Computed values

4H diamond (C) in P63/mmc was studied in DFT-HSE06, where its calculated smallest direct gap equals 6.832 eV. As measured, C (Fd-3m) has a smallest direct gap of 7.06 eV (extrapolated to 0 K, by spectroscopic ellipsometry, on type IIa diamond, or 7.14 eV by another analysis of the spectra).
In3Ga2AlAs6 in P-4m2 (+1.2% uniaxial strain along [100]) was studied in DFT-PBEsol, where its unit-cell edge length c equals 17.54 Å, its ρ_calc equals 5.208 g/cc, its avg. NN distance r_NN equals 2.516 Å, its minimum first-shell coordination distance d_min of As equals 2.476 Å, its longest center-to-vertex distance in the As coordination polyhedron equals 2.624 Å and its mean ε_trans equals -0.316 %.